- LiRu3C in Pm-3m: PBEsol+DMFT largest lasting moment of a d shell in the paramagnet 0.308 μB, largest instantaneous moment of a d shell 1.587 μB, mass enhancement of the quasiparticles 1.434
- CsCl-type lead selenide: PET-MAD-S 1.6 (machine-learned potential) volume 27 Å³ per atom; vs lab value: PbSe (Fm-3m): volume = 28.71 Å³/atom (diffraction)
- C₁₆H₁₅ in No. 2, external pressure of 1 GPa: r2SCAN+D3(BJ) lowest optical phonon at the zone centre (negative if imaginary) 58.12 cm⁻¹
- HoNaO₂ in No. 166: DFT-PBEsol formation energy -2.7 eV per atom